compound, space group, case, theory, remark, result, experiment
Zr2MnFeIr2Al2, "P-4m2, tetragonal", -, PBEsol, -, single-crystal elastic constant C44 101.2 GPa; polycrystalline Poisson's ratio ν (Hill average) 0.302; aggregate compressional wave velocity V_P 5.587 km s⁻¹; transverse wave speed c_T in a polycrystalline solid 2.978 km s⁻¹; Debye temperature from elastic wave velocities 404.9 K, -
MnFeCo3Ni3, Cccm, -, HSE06, -, DOS near E_F (about ±0.4 eV) 0.254 states/eV per atom; degree of spin polarisation around E_F -17.90 %; largest on-site spin moment 3.837 μB, -
Zr2FeCo2, "Immm, orthorhombic", -, PBEsol, -, ΔH_f -0.29 eV atom⁻¹, -
Pb4Zn3Se7, R3m, -, PET-OMat-S (machine-learned potential), -, average volume per atom 27.3 Å³ per atom, -
CaLu2O4, "Fd-3m, cubic", -, CAM-B3LYP, -, average volume per atom 15.2 Å³ per atom, CaLu2O4 (Pnma): volume 13.29 Å³/atom (diffraction)
B3N2As, R32, -, rVV10, -, lowest ω_opt(Γ) (< 0 if imaginary) 19.89 cm^-1, -
Ga2SeS, "Cm, monoclinic", -, HSE06+D3, -, calculated band gap 2.07 eV, -
VF3, "C2/m, monoclinic", -, rVV10, -, largest on-site spin moment 1.620 μB, -
Ru2Co2Cu, "I4mm, tetragonal", -, r2SCAN, doubtful, Voigt–Reuss–Hill shear modulus 95.97 GPa; VRH-averaged elastic modulus E 250.3 GPa; single-crystal elastic constant C11 339.5 GPa; single-crystal elastic constant C12 139.0 GPa; single-crystal elastic constant C13 183.1 GPa; single-crystal elastic constant C33 239.9 GPa, -
Mo5W4Al, P4/mmm, -, SevenNet-l3i5 (machine-learned potential), -, ΔH_f -0.07 eV atom⁻¹, -
Cu2TlAlSe4, "Ama2, orthorhombic", -, B1WC, doubtful: it includes the strain energy of another functional's geometry, ΔE relative to the I-42m configuration 36.39 meV per atom, -
InBi, "P2/m, monoclinic", "P2/m ordered phase, 50% dissimilar pairs", r2SCAN, -, a-axis lattice constant 7.132 Å; lattice constant b 5.687 Å; lattice parameter c 9.231 Å; density 8.939 g cm⁻³; mean distance to the closest neighbouring atom 3.130 Å; lattice angle β of the conventional cell 105.4 deg, -